## Sc₂InN₃ (Immm)
DFT (PBEsol) results
total energy minus that of the C2/m configuration in which 44% of pairs are unlike: 8.953 meV per atom

## NbWS₄ (Cm)
r2SCAN+D3(BJ) results
DOS within ~0.2 eV of EF: 0.395 states/eV per atom

## Zn₆Te₅O (P31m)
mBJ results
harmonic average of the effective mass of holes over crystal directions: 0.363 m0

## HfNbCN (P4/mmm), using the TiNbCN cell parameters
MS2 results
DOS within ~0.2 eV of EF: 0.307 states/eV per atom
average vF: 8.935 10⁵ m/s

## cubic perovskite BaSnO₃, (110) biaxial strain, ε = -2.4%
DFT (PBE) results
V/N: 14.1 A^3/atom
observed: unstrained BaSnO3 (Pm-3m): volume 13.87 Å³/atom (diffraction)

## ordered Cd₀.₅Zn₀.₅O (P-4m2), (001) biaxial strain, ε = +1.2%
DFT (PBEsol) results
V/N: 14.0 A^3/atom

## Ga₄N₃Sb (P3m1), at 0.5 GPa
r2SCAN+rVV10 results
DOS within ~0.2 eV of EF: 0.127 states/eV per atom

## NaLaPI (P4/mmm)
DFT (PBE) results
stiffness matrix element C33: 63.40 GPa
stiffness matrix element C44: 13.24 GPa
Poisson's ratio (Voigt–Reuss–Hill average): 0.257
polycrystalline longitudinal sound velocity: 4.056 km s⁻¹
transverse sound velocity vt of the polycrystalline aggregate: 2.318 km s⁻¹
elastic-constant Debye temperature TD: 245.8 K